When low-pressure Mg3BN3 is calculated with r2SCAN (remark: without LO-TO splitting), the highest zone-center phonon frequency is 1849 cm⁻¹. We ran PBEsol on monoclinic Cs2KInBr2Cl2 [P2/m, #10] (remark: doubtful: the cell and its end members may not have kept one structure) and found that its energy of mixing from Cs2KInBr4 and Cs2KInCl4 in the P2/m structure is 10.54 meV/atom. When hexagonal LaRh3Al2 [P6/mmm, #191] is calculated with PET-OMat-S (machine-learned potential) (remark: without LO-TO splitting), the highest zone-center phonon frequency is 378 cm⁻¹. We ran PET-OMat-S (machine-learned potential) on ZrZnCu4 [F-43m] (on the lattice of ZrAuCu4) (remark: without LO-TO splitting) and found that its highest zone-center phonon frequency is 327 cm⁻¹. We ran PBEsol on orthorhombic Mg2CdZnTe2Se2 [Pmm2, #25] and found that its formation energy is -0.73 eV per atom. We ran PBEsol on orthorhombic Cs4PdPtH4 [Cmmm, #65] (remark: doubtful) and found that its static dielectric constant is 10.7. We ran PET-OMat-S (machine-learned potential) on tetragonal TiRu [P4/mmm, #123] and found that its volume is 14.6 Å³ per atom. Experiment gives TiRu (Pm-3m) a volume of 14.42 Å³/atom (diffraction). We ran r2SCAN on monoclinic In4AlSb3P2 [Cm, #8] (-0.5% biaxial strain in the (001) plane) (remark: without LO-TO splitting) and found that its highest zone-center phonon frequency is 409 cm⁻¹. We ran r2SCAN on rhombohedral KLuS2 [R-3m, #166] (on the lattice of KInS2) and found that its lowest optical phonon at the zone centre (negative if imaginary) is 113.3 cm⁻¹. When rhombohedral InGaN2 [R-3m, #166] (-0.8% biaxial strain in the (10-10) plane) is calculated with PET-OMAD-S (machine-learned potential), the volume is 10.9 Å³ per atom. When tetragonal Li3PO4 [I-42m, #121] is calculated with AFQMC, the cohesive energy is 5.042 eV/atom. We ran r2SCAN on triclinic Ba2CaB2Se4S2 [P-1, #2] and found that its calculated smallest direct gap is 2.268 eV. We ran HSE06 on tetragonal YZrInAl [P4mm, #99] (remark: without LO-TO splitting) and found that its highest zone-center phonon frequency is 234 cm⁻¹. When tetragonal Hf5Cu [P4/mmm, #123] is calculated with MACE-MPA-0 (machine-learned potential) (remark: without LO-TO splitting), the highest zone-center phonon frequency is 126 cm⁻¹. We ran r2SCAN+rVV10 on monoclinic VPb2I6 [C2/m, #12] (on the lattice of VSn2I6) and found that its largest spin moment on one atom is 2.803 μB. When Ta4W3Al [Pmmm] is calculated with HSE06, the volume is 16.8 Å³ per atom.